DFT results

## LaScS3 (space group Pnma), -2.25% biaxial strain in the (010) plane, other dimensions held
PBE results
calculated lowest direct band-gap energy E_dir: 1.702 eV

## Bi₂O₃ (space group Fd3̄m)
HSE06@PBE results
calculated lowest direct band-gap energy E_dir: 4.067 eV
lab value: Bi2O3 (β, tetragonal, P-421c): band gap 2.58 eV

## Hf₃S₄Se₂, 2D form, under an in-plane biaxial strain of +0.75%
HSE06@PBE results
calculated lowest direct band-gap energy E_dir: 2.122 eV

## zinc-blende ZnS
PBE+D3(BJ) results
calculated lowest direct band-gap energy E_dir: 2.189 eV
lab value: band gap 3.6 eV (sphalerite, at Γ)

## CdTiSi₂O₇ (space group C2)
PBE0 results
calculated lowest direct band-gap energy E_dir: 5.292 eV

## GeSi3 (space group P-6m2)
optB88-vdW results
calculated lowest direct band-gap energy E_dir: 0.673 eV

## BaPbHfZrO₆ (space group I4̄)
HSE06 results
calculated lowest direct band-gap energy E_dir: 4.698 eV

## BaSrTi2O6 (space group Amm2)
HSE06 results
calculated lowest direct band-gap energy E_dir: 3.807 eV
lab value: BaSrTi2O6 (alloy, Pm-3m): smallest direct gap 3.96 eV (film, optical transmittance)

## Ba₃SrZr₂Sn₂O₁₂ (space group I4mm)
HSE06 results
calculated lowest direct band-gap energy E_dir: 4.115 eV

## PbMgSeTe (space group R3m)
HSE06 results
calculated lowest direct band-gap energy E_dir: 1.461 eV

## Cs2HgCl4 (space group P21)
HSE06@PBE results
calculated lowest direct band-gap energy E_dir: 4.347 eV

## InAlN₂ (space group P3m1)
r2SCAN results
calculated lowest direct band-gap energy E_dir: 1.029 eV
lab value: Al0.5In0.5N (alloy, wurtzite, P63mc): optical gap 2.56 eV (film, sputtered on sapphire, degenerate n-type 10^20-10^21 cm-3, Burstein-Moss shifted)

## Bi₂Te₂Se, 2D form
HSE06@PBE results
calculated lowest direct band-gap energy E_dir: 1.648 eV

## cubic perovskite CaSnO₃
revPBE results
calculated lowest direct band-gap energy E_dir: 2.101 eV

## LiAsO2 (space group R-3m)
HSE06@PBE results
calculated lowest direct band-gap energy E_dir: 2.658 eV

## Li₂PbGeS₄ (space group I4̄), -2% isotropic strain within the (001) plane
PBEsol results
calculated lowest direct band-gap energy E_dir: 1.622 eV

## GeBrI, 2D form, under an in-plane biaxial strain of +0.5%
HSE06@PBE results
calculated lowest direct band-gap energy E_dir: 3.512 eV

## PbHf2SiO8 (space group P3m1)
AM05 results
calculated lowest direct band-gap energy E_dir: 1.275 eV

## rock-salt KBr
LDA results
calculated lowest direct band-gap energy E_dir: 4.533 eV
lab value: band gap 7.5 eV

## LiAgIn2Te4 (space group I-4)
LDA results
calculated lowest direct band-gap energy E_dir: 0.823 eV

## SnO (space group Pmn2₁), under 1 GPa pressure
HSE06 results
calculated lowest direct band-gap energy E_dir: 2.672 eV
lab value: SnO (P4/nmm) at ambient pressure: smallest direct gap 2.27 eV

## 4H-SiC (space group P6₃mc), (112̄0) in-plane biaxial strain of +2%, no out-of-plane cell relaxation
PBEsol results
calculated lowest direct band-gap energy E_dir: 3.084 eV
lab value: unstrained SiC (cubic, F-43m): smallest direct gap 6.0 eV (300 K)

## WSTe (space group R3m)
GW (G0W0@PBEsol) results
calculated lowest direct band-gap energy E_dir: 1.788 eV

## TiSiO₄ (space group Cmmm), uniaxially strained by +0.8% along [100]
r2SCAN results
calculated lowest direct band-gap energy E_dir: 1.569 eV

## BaHgF4 (space group R-3m), at 2 GPa
PBE0@PBE results
calculated lowest direct band-gap energy E_dir: 5.317 eV

## LiHNb₂O₆ (space group R3), under 6 GPa pressure
PBE results
calculated lowest direct band-gap energy E_dir: 3.217 eV

## wurtzite GaN (space group P6₃mc)
GW (G0W0@PBE) results
calculated lowest direct band-gap energy E_dir: 2.897 eV
lab value: band gap 3.44 eV (2H, direct)

## WN₂ (space group Fd3̄m)
HSE06@PBE results
calculated lowest direct band-gap energy E_dir: 1.562 eV

## anatase-type ZrO2 (space group I41/amd), +3% biaxial strain in the (001) plane, other dimensions held
PBEsol results
calculated lowest direct band-gap energy E_dir: 3.827 eV
lab value: unstrained ZrO2 (monoclinic, P21/c): smallest direct gap 5.3 eV (electron energy loss spectroscopy)

## Mg3Zn2O5 (space group R-3m), +3.38% shear strain between [1-100] and [11-20]
PBEsol results
calculated lowest direct band-gap energy E_dir: 2.330 eV

## Ca₂Br₃Cl (space group Pm), uniaxially strained by +1.2% along [001]
HSE06@PBE results
calculated lowest direct band-gap energy E_dir: 5.965 eV

## InB7N8 (space group Cmm2)
PBE0@PBE results
calculated lowest direct band-gap energy E_dir: 4.880 eV